First-principles data

PBE predicts that Y3Sc2InN6 [P3m1, trigonal] ((0001) biaxial strain, ε = +0.5%) has a harmonic average of the effective mass of holes over crystal directions of 0.591 mₑ, a strain energy of 0.732 meV atom⁻¹ and a direction-averaged in-plane stress σ_ip (positive for tension) of 1.891 GPa.

PBEsol gives CuIn5Se8 [P-42m] (+1% biaxial strain in the (001) plane) a lattice parameter a of 5.809 Å, a length of lattice vector c of 11.31 Å, a density ρ of 5.524 g/cm³, a mean nearest-neighbour distance of 2.528 Å, a minimum first-shell coordination distance d_min of Cu of 2.416 Å and a largest Cu–ligand distance in the first coordination shell of 2.416 Å.

optB86b-vdW predicts that Cd2ZnCl6 [C2/m, monoclinic] ((010) biaxial strain, ε = -0.8%) has a computed smallest valence-to-conduction band gap at the same k-point of 3.619 eV.

SevenNet-0 (machine-learned potential) gives Sc2InAlGaN5 [Cm] (+3% biaxial strain in the (001) plane) a strain energy of 19.32 meV atom⁻¹ and a direction-averaged in-plane stress σ_ip (positive for tension) of 8.818 GPa.

PBEsol gives an ultrathin sheet of TiPt2S2Se4 (uniaxial ε = -1% along the shortest lattice translation) (remark: doubtful) an EA of 4.9 eV.

LDA gives an ultrathin sheet of MoReS4 an electronic DOS in a window of about ±0.2 eV centered on the Fermi energy of 0.553 states/eV per atom.

PBEsol predicts that ordered Mg0.25Cd0.5Zn0.25O [Pm, monoclinic] (+1% uniaxial strain parallel to [001]) has a volume of 14 Å^3/atom.

r2SCAN gives Ti3Rh5 [Pbam, orthorhombic] (under +1.12% shear between [100] and [001]) a mean nearest-neighbour distance of 2.556 Å, a minimum first-shell coordination distance d_min of Rh of 2.518 Å and a largest Rh–ligand distance in the first coordination shell of 2.995 Å.

HSE03 predicts that CaTi4Se8 [R-3m, rhombohedral] has a computed band-gap energy of 0.0 eV.

PBEsol gives ordered CuIn0.5Al0.5O2 [P2/m, monoclinic] a CBM effective mass of 0.57 mₑ.

HSE06@PBE gives LiCaLaHf3O9 [P3m1, trigonal] a computed band-gap energy of 5.7 eV.

r2SCAN gives Ga2NBr [P3m1] (remark: doubtful: the gap is so narrow that the bands may be crossed or inverted) a computed smallest valence-to-conduction band gap at the same k-point of 0.384 eV.

PET-OMat-S (machine-learned potential) gives IrPdCo2Ge4 [Pm, monoclinic] a bulk modulus K of 144 GPa.

r2SCAN gives HfO2 [I4/m, tetragonal] (fixed TiO2 cell) a computed smallest valence-to-conduction band gap at the same k-point of 5.763 eV. Experiment gives unstrained HfO2 (monoclinic, P21/c) a smallest direct gap of 5.61 eV (powder, 300 K, diffuse reflectance).

LDA predicts that an ultrathin sheet of Ge2MoCrTe6 (biaxially strained in plane by -2%) has an electronic DOS in a window of about ±0.2 eV centered on the Fermi energy of 0.442 states/eV per atom, a spin polarisation in the vicinity of the Fermi level of 31.80 % and a largest local magnetic moment (spin contribution) of 2.842 μ_B.

Vashishta (force field) predicts that WZ InP (+2% uniaxial strain parallel to [0001]) has a strain energy of 3.441 meV atom⁻¹ and a σ_uniaxial (tensile > 0) of 2.169 GPa.

PBEsol gives MoC [F-43m, cubic] an electronic DOS in a window of about ±0.2 eV centered on the Fermi energy of 0.586 states/eV per atom and a mean Fermi speed of 3.986 10⁵ m/s.

PBEsol gives ordered Ta0.8Nb0.2N [Amm2, orthorhombic] ((001) biaxial strain, ε = -2%) an electronic DOS in a window of about ±0.2 eV centered on the Fermi energy of 0.054 states/eV per atom, a strain energy of 23.23 meV atom⁻¹ and a direction-averaged in-plane stress σ_ip (positive for tension) of -17.56 GPa.

Tersoff (force field) predicts that orthorhombic tridymite (SiO2) [C2221, orthorhombic] (+2% uniaxial strain parallel to [001]) has a volume of 16 Å^3/atom. When unstrained SiO2 (C2221) is measured, the volume is 15.08 Å³/atom (diffraction).

PBE gives cubic LaAlO3 a computed smallest valence-to-conduction band gap at the same k-point of 3.639 eV. Experimentally, LaAlO3 (R-3c) has a band gap of 5.6 eV (single crystal, optical measurement).

r2SCAN gives HfTi2VSi4 [Pmm2, orthorhombic] a volume of 15 Å^3/atom.

PBE gives Pb2ZrSnO6 [R3m] (-0.8% biaxial strain in the (0001) plane) a CBM effective mass of 0.34 mₑ.

PBEsol predicts that Mn2NiLiSb2 [R3m, rhombohedral] has a volume of 17 Å^3/atom.

PET-MAD-S 1.6 (machine-learned potential) gives ordered Sr0.5Ca0.5Cd2Bi2 [P2/m, monoclinic] a volume of 32 Å^3/atom.

PET-MAD-S 1.6+D3(BJ) (machine-learned potential) predicts that Cs2SnI6 [Fm-3m] (-3% biaxial strain in the (001) plane, other dimensions held) (remark: without LO-TO splitting) has an ω_max(Γ) of 172 cm⁻¹.

PBE gives Ti3Mo3C4Si2 [P3m1, trigonal] ((0001) biaxial strain, ε_∥ = +1.6%, ε_⊥ = 0) a computed band-gap energy of 0.0 eV.

PBEsol predicts that ordered BiTa0.5Nb0.5O4 [Pm, monoclinic] (-3% uniaxial strain parallel to [100]) has a volume of 14 Å^3/atom.

PET-OMat-S (machine-learned potential) predicts that ZrTi6PtSi8 [Pm] (+0.75% uniaxial strain along [001]) has a volume of 15 Å^3/atom.

LDA gives In2Ga3P2As3 [Imm2] (at 4 GPa) a harmonic average of the effective mass of holes over crystal directions of 0.101 mₑ.

PBEsol0 predicts that zinc-blende GaAs [F-43m] (+3% uniaxial strain along [110], other dimensions held) has a computed band-gap energy of 1.2 eV. Measurements on unstrained GaAs (zincblende, F-43m) find a band gap of 1.42 eV (300 K, spectroscopic ellipsometry).

B3PW91 predicts that ordered InAs0.5P0.5 [P3m1, trigonal] ((0001) biaxial strain, ε = +1%) has a computed smallest valence-to-conduction band gap at the same k-point of 0.951 eV.

PET-OMAD-S (machine-learned potential) gives Ta2WN3 [P-62m] a stiffness matrix element C44 of 189.2 GPa.